We ran PBE+D3 on the (0001) Ag2Li surface (P-3m1) (6.8 Å film) and found that its calculated band gap is 0.00 eV.
We ran PBEsol on Al5As2GaP4 (Pm) and found that its calculated band gap is 1.36 eV.
When AsGa6NP4 (P1) is calculated with PBE (remark: doubtful: the gap is so narrow that the bands may be crossed or inverted), the calculated band gap is 0.11 eV.
We ran PBE on monoclinic copper(II) fluoride (P21/c) and found that its calculated band gap is 0.00 eV.
We ran HSE06 on the (11-20) wurtzite gallium arsenide surface (4.0 Å film) and found that its calculated band gap is 2.48 eV. In experiments on bulk GaAs (phase not stated), the band gap is 1.4 eV (cesiated surface).
We ran optB88-vdW on a sheet of HfNCl (Pmmn) (1 layer) and found that its calculated band gap is 2.37 eV. In experiments on bulk HfNCl (β, R-3m), the band gap is 3.5 eV (indirect, approximate).
When a (010) slab of niobium pentoxide (Nb2O5) (Pmmn) (12.8 Å film) is calculated with LDA, the calculated band gap is 0.97 eV. Measurements on Nb2O5 (phase not stated) find a band gap of 3.4 eV (n-type).
We ran PBE on a (100) slab of magnesium metagermanate (MgGeO3) (C2/m) (18.5 Å film) and found that its calculated band gap is 2.84 eV. As measured, bulk MgGeO3 (Pbca) has an optical gap of 5.68 eV (polycrystal, 295 K, diffuse reflectance).
When F3KTl (Fm-3m) is calculated with PBEsol, the calculated band gap is 1.73 eV.
We ran HSE06@PBE on the (100) surface of SiGeN2O (P21) (14.3 Å film) and found that its calculated band gap is 4.71 eV.
When Ge2Si2TaTi (F222) is calculated with optB88-vdW, the calculated band gap is 0.00 eV.
We ran PBE on a (0001)-oriented film of gallium oxide (Ga2O3) (about 9 Å thick) and found that its calculated band gap is 2.67 eV.
When AsGa5NP3 (Imm2) is calculated with LDA, the calculated band gap is 0.41 eV.
We ran HSE03 on MgV2O6 (C2/m) and found that its calculated band gap is 3.71 eV.
When the (100) surface of Co3NiCu2 (C2/m) (4.1 Å film) is calculated with PBE, the calculated band gap is 0.00 eV.
We ran HSE06@PBE on the (010) Si5Sn surface (Imm2) (17.8 Å film, hydrogen-capped) and found that its calculated band gap is 1.09 eV.
We ran PBE on NbW (Pm) and found that its calculated band gap is 0.00 eV.
When Sc2ZnO4 (Fd-3m) is calculated with HSE06, the calculated band gap is 4.88 eV.
When InN4Sc3 (P4/mmm) is calculated with HSE06+D3(BJ)-ATM, the calculated band gap is 1.39 eV.
When zinc-blende SiGe (F-43m) is calculated with PBE0@PBE, the calculated band gap is 1.71 eV. Experimentally, Si0.5Ge0.5 (alloy, amorphous) has an optical gap of 1.45 eV (film, hydrogenated a-Si,Ge:H, about 50 at.% Ge, glow discharge, Tauc plot).
We ran r2SCAN on Pd4SSe7 (R3) and found that its calculated band gap is 0.00 eV.
When O6SnSr2Ti (I4/m) is calculated with PBEsol0, the calculated band gap is 5.51 eV.
We ran PBE+D3(BJ) on a sheet of monoclinic InSe (C2/m) (3 layers) and found that its calculated band gap is 1.33 eV. Experiment gives InSe (gamma, layered, R3m) an optical gap of 1.9 eV (few layers, 2 layers, photoluminescence).
We ran HSE06@PBE on a sheet of WMoS2Se2 (Pm) (2 layers) and found that its calculated band gap is 1.44 eV. In experiments on WMoS2Se2 (alloy, P63/mmc), the optical gap is 1.74 eV (nanostructure, UV-Vis absorbance).